DFT results

## ZrSiO₄ [P2, no. 3]
r2SCAN results
enthalpy of formation: -3.20 eV/atom
lab value: ZrSiO4 (zircon, I41/amd): formation enthalpy = -2033.4 kJ/mol

## Pb₆Sn₂Se₅S₃ [Pm, no. 6]
PET-OMat-S (machine-learned potential) results
enthalpy of formation: -0.52 eV/atom

## VMo₂WS₃O₅ [Cm, no. 8]
PBE+D3(BJ) results
enthalpy of formation: -1.53 eV/atom

## HgZnSeTe [P3m1]
r2SCAN results
enthalpy of formation: -0.39 eV/atom

## ilmenite CdSnO3 [R-3]
PBEsol results
enthalpy of formation: -1.51 eV/atom

## orthorhombic WTe₂
PET-OMAD-S (machine-learned potential) results
remark: doubtful: it includes the strain energy of another functional's geometry
enthalpy of formation: -0.07 eV/atom
lab value: formation enthalpy = -38 kJ/mol (single crystal, 298.15 K, fluorine combustion calorimetry)

## YIn3O6 [Pm]
PBEsol results
enthalpy of formation: -2.08 eV/atom

## Sb₂S₃ [C2/m, no. 12], 2D sheet, 1-layer slab
PBE+D3(BJ) results
enthalpy of formation: -0.29 eV/atom

## BaCu2O2 [I41/amd]
TPSS results
remark: doubtful: it includes the strain energy of another functional's geometry
enthalpy of formation: -1.32 eV/atom

## NbTaC₂ [C2/m, no. 12]
PBEsol results
enthalpy of formation: -0.66 eV/atom

## Sn₂ZnMgO₆ [R3, no. 146]
PBE results
enthalpy of formation: -1.79 eV/atom

## SnGe5 [Imm2]
PBEsol results
enthalpy of formation: 0.02 eV/atom

## SrCaPCl [P4/mmm]
PBEsol results
enthalpy of formation: -1.63 eV/atom

## MgZnCl4 [Pc]
LDA results
enthalpy of formation: -1.67 eV/atom

## TaVNbTiO₈ [Pm, no. 6]
WC results
remark: doubtful: it includes the strain energy of another functional's geometry
enthalpy of formation: -2.75 eV/atom

## LiH₂OBr [Cmcm, no. 63]
PBE+D3 results
enthalpy of formation: -1.37 eV/atom
lab value: formation enthalpy = -1.373 eV/atom (powder, 298.15 K, National Bureau of Standards evaluation of thermochemical measurements)

## GeSi₂C₂Sn [Imm2, no. 44]
rev-vdW-DF2 results
remark: doubtful: it includes the strain energy of another functional's geometry
enthalpy of formation: 0.27 eV/atom

## Mg2ZnCd3SSe5 [P3m1]
r2SCAN+rVV10 results
enthalpy of formation: -0.98 eV/atom

## zinc-blende GaSb [F-43m]
LDA results
enthalpy of formation: -0.12 eV/atom
lab value: formation enthalpy = -41.7 kJ/mol (ZnS type, 298 K)

## Pb₂Ag₃Y₃Si [P-62m, no. 189]
PBE results
enthalpy of formation: -0.45 eV/atom

## CsInSe3 [P21/c]
PBEsol results
enthalpy of formation: -0.70 eV/atom

## Li2Pt3SN8 [R-3m]
PBE results
enthalpy of formation: 0.70 eV/atom

## AlGa₂AsSb₂ [P3m1, no. 156]
revPBE results
remark: doubtful: it includes the strain energy of another functional's geometry
enthalpy of formation: -0.23 eV/atom

## ZrSrO₃ [Pnma, no. 62]
MACE-MPA-0 (machine-learned potential) results
enthalpy of formation: -3.41 eV/atom
lab value: formation enthalpy = -1767.3 kJ/mol (298 K)

## Si8Ge3C [Pm]
PET-MAD-S 1.6 (machine-learned potential) results
enthalpy of formation: 0.48 eV/atom

## W₃VTi₂N₆ [Imm2, no. 44]
r2SCAN results
enthalpy of formation: -1.13 eV/atom

## SnGeSi2O8 [P1]
PBE results
enthalpy of formation: -2.02 eV/atom

## WK₂Cl₆ [Fm-3m, no. 225]
PBE results
enthalpy of formation: -1.36 eV/atom
lab value: formation enthalpy = -1380 kJ/mol (single crystal, 298 K)

## SnGe₂SiO₈ [Pm, no. 6]
r2SCAN results
enthalpy of formation: -2.02 eV/atom

## Sn₂Ta₂S₆TeSe [P3m1, no. 156]
PBE results
remark: doubtful: it includes the strain energy of another functional's geometry
enthalpy of formation: -0.54 eV/atom

## AgSe [F-43m]
PBEsol results
enthalpy of formation: 0.13 eV/atom

## Pb₃GeSSeTe₂ [Pmm2, no. 25]
PBE results
enthalpy of formation: -0.37 eV/atom